DFT results

Ag₂CaSn₂ (space group I4/mmm, no. 139) was studied in PET-OMat-S (machine-learned potential) (remark: without LO-TO splitting), where its maximum zone-center phonon frequency (no LO-TO splitting) equals 176 cm-1.
AlCFe₂Ru (space group P4/mmm, no. 123) was studied in MACE-MPA-0 (machine-learned potential) (remark: without LO-TO splitting), where its maximum zone-center phonon frequency (no LO-TO splitting) equals 519 cm-1.
CoInSc₃ (space group P6₃/mmc, no. 194) was studied in MACE-MPA-0 (machine-learned potential) (remark: without LO-TO splitting), where its maximum zone-center phonon frequency (no LO-TO splitting) equals 258 cm-1.
FeRh₄Sn₂Zn (space group P4/mmm, no. 123) was studied in r²SCAN (remark: not the ground state; without LO-TO splitting), where its maximum zone-center phonon frequency (no LO-TO splitting) equals 228 cm-1.
TaSnSe2 (space group P63/mmc) was studied in HISS (remark: without LO-TO splitting), where its maximum zone-center phonon frequency (no LO-TO splitting) equals 296 cm-1.
Within GGA-PBEsol, Br₂HfSe (space group R3m, no. 160) (remark: doubtful: it relaxed to a cell whose proportions differ from the given one's by over 8%; without LO-TO splitting) is found to have a maximum zone-center phonon frequency (no LO-TO splitting) of 299 cm-1.
Pd3Ag2Sn (space group Cmmm) was studied in PET-OMat-S (machine-learned potential) (remark: without LO-TO splitting), where its maximum zone-center phonon frequency (no LO-TO splitting) equals 178 cm-1.
rock salt NiO (-0.8% biaxial strain in the (001) plane) was studied in rigid-ion Morse (force field) (remark: not the ground state; without LO-TO splitting), where its maximum zone-center phonon frequency (no LO-TO splitting) equals 385 cm-1. In experiments on NiO (Fm-3m), the highest zone-centre phonon is 399 cm⁻¹ (at room temperature, by infrared reflectivity, on a single crystal).
AlZn₇ (space group Fm3̄m, no. 225) was studied in PET-OMAD-S (machine-learned potential) (remark: without LO-TO splitting), where its maximum zone-center phonon frequency (no LO-TO splitting) equals 272 cm-1.
Within HSE, Mg4La4CdHg3In4 (space group P-43m) (remark: without LO-TO splitting) is found to have a maximum zone-center phonon frequency (no LO-TO splitting) of 175 cm-1.
Within PET-OMat-S (machine-learned potential), Hf₂O₈TiV (space group Pmm2, no. 25) (remark: without LO-TO splitting) is found to have a maximum zone-center phonon frequency (no LO-TO splitting) of 679 cm-1.
Si5Ge4Sn (space group Imm2) was studied in PET-OMat-S (machine-learned potential) (remark: without LO-TO splitting), where its maximum zone-center phonon frequency (no LO-TO splitting) equals 461 cm-1.
Within GGA-PBEsol, In₄Lu (space group P2₁/m, no. 11) (remark: without LO-TO splitting) is found to have a maximum zone-center phonon frequency (no LO-TO splitting) of 138 cm-1.
Ba₂O₆ScTa (space group P4/mmm, no. 123) was studied in SevenNet-0 (machine-learned potential) (remark: without LO-TO splitting), where its maximum zone-center phonon frequency (no LO-TO splitting) equals 709 cm-1.
ordered Ga₀.₂₅Al₀.₇₅P (space group Pmm2, no. 25) (-0.75% biaxial strain in the (100) plane) was studied in GGA-PBEsol (remark: without LO-TO splitting), where its maximum zone-center phonon frequency (no LO-TO splitting) equals 448 cm-1.
CaMgSi₇Sr (space group P4̄m2, no. 115) was studied in PET-OMat-S (machine-learned potential) (remark: without LO-TO splitting), where its maximum zone-center phonon frequency (no LO-TO splitting) equals 350 cm-1.